r2SCAN gives Y$_3$Pd$_2$Ga$_3$Ge (10$\bar{1}$0) in P$\bar{6}$2m (19.1 Å film) a mean density of states in a window of roughly ±0.2 eV centred on E$_F$ of 0.415 states/eV per atom.

r2SCAN predicts that Heusler TiPd$_2$Sn in Fm$\bar{3}$m has an a of 6.418 Å, a ρ of 9.532 g/cc, a mean nearest-neighbour distance of 2.779 Å and a minimum nearest-neighbour distance of 2.779 Å. Experimentally, it has a = 6.335 Å (cubic MnCu2Al-type full Heusler, 300 K, powder XRD).